DFT results

formula  space group  case  theory  calculated band gap [eV]  experiment
NaLaTe2  R-3m  -  DD-r2SCANH  2.54  -
AuRbS₂  #127  -  DD-r2SCANH  2.52  -
TlCu3SeS  C2/m  -  HSE  1.04  -
NaScTe₂  #113  -  DFT-LDA  0.59  NaScTe2 (R-3m): band gap 1.2 eV (powder, optical absorption)
LaPd4Pt  Cmmm  -  HSE  0.00  -
Zn₂HgBeMg₂S₆  #5  -  HSE  3.11  -
AlPO₄ (aluminum orthophosphate)  #63  -  DD-r2SCANH  9.46  AlPO4 (phase not stated): optical gap 8.1 eV
Ta₂AlScO₈  #10  -  DFT-LDA  2.24  -
zinc-blende Si₀.₅Ge₀.₅  #216  biaxial ε_∥ = +3.6%, (111) plane  HSE  0.68  Si0.5Ge0.5 (alloy, amorphous): optical gap 1.45 eV (film, hydrogenated a-Si,Ge:H, about 50 at.% Ge, glow discharge, Tauc plot)
SnO₂ (stannic oxide)  #1  -  HISS  5.17  SnO2 (phase not stated): band gap 3.5 eV (before swift heavy ion irradiation)
BaRbAs  #194  -  evGW@r2SCAN  1.56  -
BaCaNb2O6  Fm-3m  at 7.5 GPa  DFT-LDA  0.00  -